First-principles data

When V substituting for Sn (site 1 of 2) in Ba2SrSn3O9 in P4/mmm (1 in 6) is calculated with PBEsol, the lattice constant a is 4.083 angstrom, the unit cell dimension c is 12.17 angstrom, the mean dopant-site bond length (CN = 6) is 1.951 angstrom and the change in average atomic volume is -2.130 %.

We ran PBE on SiGeO4 in Cmmm and found that its lattice constant a is 6.126 angstrom, its b-axis lattice constant is 6.201 angstrom and its unit cell dimension c is 2.801 angstrom.

We ran PBE on Ga_{Si} (next to 1 C) in trigonal C₃GeSi₃Sn in P3m1 (1 in 12) and found that its lattice constant a is 3.379 angstrom, its unit cell dimension c is 11.59 angstrom, its average distance from the dopant site to its nearest neighbor is 1.941 angstrom and its change in average atomic volume is 0.205 %.

We ran PBE on orthorhombic GeO₄Ti in Cmmm and found that its lattice constant a is 6.478 angstrom, its b-axis lattice constant is 6.505 angstrom, its unit cell dimension c is 2.920 angstrom, its density is 4.980 g/cm^3, its average nearest-neighbor distance is 1.930 angstrom and its minimum nearest-neighbour distance is 1.915 angstrom.

When Pt2GeSi in Pmn21 is calculated with LDA, the lattice constant a is 3.606 angstrom, the b-axis lattice constant is 5.669 angstrom, the unit cell dimension c is 5.965 angstrom, the density is 13.37 g/cm^3, the average nearest-neighbor distance is 2.441 angstrom and the minimum nearest-neighbour distance is 2.405 angstrom.

When Fe3Y (R-3m) is measured, a = 5.133, c = 24.6 Å (PuNi3 type). When rhombohedral Fe₃Y in R3̄m is calculated with PBE, the lattice constant a is 5.092 angstrom, the unit cell dimension c is 24.27 angstrom, the density is 7.034 g/cm^3, the average nearest-neighbor distance is 2.578 angstrom and the mean Y–neighbor distance (16 nearest neighbors) is 3.071 angstrom.

We ran PBE on Er_{Al} (site 1 of 3) in trigonal Al₆As₃NP₂ in P31m (1 in 18) and found that its lattice constant a is 6.602 angstrom, its unit cell dimension c is 6.432 angstrom, its average distance from the dopant site to its nearest neighbor is 2.290 angstrom and its change in average atomic volume is 1.940 %.

Measurements on Sc2Se3 (Sc2S3 type, orthorhombic, Fddd) find a density of 4.55 g/cm³ (298 K). We ran PBE on orthorhombic Sc₂Se₃ in Pnma and found that its lattice constant a is 10.61 angstrom, its b-axis lattice constant is 3.791 angstrom, its unit cell dimension c is 10.60 angstrom, its density is 5.091 g/cm^3, its average nearest-neighbor distance is 2.760 angstrom and its minimum nearest-neighbour distance is 2.750 angstrom.

When monoclinic AlAu₃LaSn in P2/m is calculated with PBE, the lattice constant a is 5.818 angstrom, the b-axis lattice constant is 4.605 angstrom, the unit cell dimension c is 5.494 angstrom, the density is 11.01 g/cm^3, the average nearest-neighbor distance is 2.851 angstrom and the mean Sn–neighbor distance (8 nearest neighbors) is 2.964 angstrom.

Experimentally, B2C2Ca (I4/mcm) has a = 5.373, c = 7.415 Å (X-ray powder diffraction). We ran PBE on tetragonal B₂C₂Ca in I4/mcm and found that its lattice constant a is 5.365 angstrom, its unit cell dimension c is 7.440 angstrom, its density is 2.659 g/cm^3, its average nearest-neighbor distance is 1.774 angstrom and its mean Ca–neighbor distance (16 nearest neighbors) is 2.766 angstrom.

When As_{Se} in chalcopyrite CuGaSe₂ (under +1.2% of biaxial strain in the (001) plane, 6.25% As) is calculated with PBEsol, the lattice constant a is 5.657 angstrom, the unit cell dimension c is 10.97 angstrom, the mean dopant-site bond length (CN = 4) is 2.380 angstrom and the change in average atomic volume is 0.127 %.

We ran r2SCAN on ZrSnGeSi3N8 in R3m and found that its lattice constant a is 5.827 angstrom and its unit cell dimension c is 14.71 angstrom.

When orthorhombic NiPtSi₂ in Pmn2₁ is calculated with PBE, the lattice constant a is 3.506 angstrom, the b-axis lattice constant is 5.418 angstrom, the unit cell dimension c is 5.868 angstrom, the density is 9.235 g/cm^3, the average nearest-neighbor distance is 2.369 angstrom and the minimum nearest-neighbour distance is 2.366 angstrom.

We ran PBEsol on Au_{Fe} (next to 4 Co, 4 Fe and 4 Ni) in tetragonal Co₂Fe₅Ni₂Pt in P4mm (5% Au) and found that its lattice constant a is 2.633 angstrom, its unit cell dimension c is 16.73 angstrom, its mean dopant-site bond length (CN = 12) is 2.584 angstrom and its change in average atomic volume is 1.271 %.

When Nb substituting for W (site 1 of 2) in W3MoSi8 in P2/m (1 in 6) is calculated with PBEsol, the lattice constant a is 4.538 angstrom, the b-axis lattice constant is 4.532 angstrom, the unit cell dimension c is 7.853 angstrom, the mean dopant-site bond length (CN = 10) is 2.623 angstrom and the change in average atomic volume is 0.912 %.

When monoclinic MnRhS₄ in P2₁/c is calculated with PBEsol, the lattice constant a is 5.498 angstrom, the b-axis lattice constant is 5.493 angstrom, the unit cell dimension c is 5.498 angstrom, the density is 5.722 g/cm^3, the average nearest-neighbor distance is 2.237 angstrom and the conventional unit cell angle β is 90.44 deg.

When Sb_{Si} (next to 2 Mo, 6 Si, 3 Ti and 1 W) in orthorhombic MoSi₄Ti₂W in Pmm2 (12.5% Sb) is calculated with r2SCAN, the lattice constant a is 3.169 angstrom, the b-axis lattice constant is 7.685 angstrom, the unit cell dimension c is 5.023 angstrom, the mean dopant-site bond length (CN = 12) is 2.891 angstrom and the change in average atomic volume is 4.476 %.

When triclinic MnSe₃Ti in P1 is calculated with r2SCAN+rVV10, the lattice constant a is 3.555 angstrom, the b-axis lattice constant is 3.662 angstrom and the unit cell dimension c is 9.544 angstrom.

We ran PBE+D3(BJ) on Bi_{Se} (site 3 of 4) in trigonal HfS₂Se₄Zr₂ in P3m1 (1 in 16) and found that its lattice constant a is 3.683 angstrom, its unit cell dimension c is 18.08 angstrom, its mean dopant-site bond length (CN = 3) is 3.053 angstrom and its change in average atomic volume is 0.586 %.

When Bi_{As} (site 3 of 5) in rhombohedral As₅Ga₃In₂ in R3m (6.67% Bi) is calculated with PBEsol, the lattice constant a is 4.151 angstrom, the unit cell dimension c is 51.15 angstrom, the mean dopant-site bond length (CN = 4) is 2.749 angstrom and the change in average atomic volume is 2.203 %.

When cubic Al₄CdMgO₈ in F4̄3m is calculated with r2SCAN, the lattice constant a is 8.244 angstrom.

When Li2Ag5 in C2/m is calculated with PBE, the lattice constant a is 9.683 angstrom, the b-axis lattice constant is 2.894 angstrom, the unit cell dimension c is 8.602 angstrom, the density is 7.661 g/cm^3, the average nearest-neighbor distance is 2.816 angstrom and the conventional unit cell angle β is 95.74 deg.

When Sc substituting for Sb (site 2 of 3) in BiSb3Te6 in Cm (1 in 9) is calculated with PBE+D3(BJ), the lattice constant a is 7.423 angstrom, the b-axis lattice constant is 4.288 angstrom, the unit cell dimension c is 20.18 angstrom, the mean dopant-site bond length (CN = 6) is 2.948 angstrom and the change in average atomic volume is -0.409 %.

We ran PBEsol on monoclinic Ge₂N₈Si₃Sn in Pm and found that its lattice constant a is 7.930 angstrom, its b-axis lattice constant is 3.044 angstrom and its unit cell dimension c is 7.990 angstrom.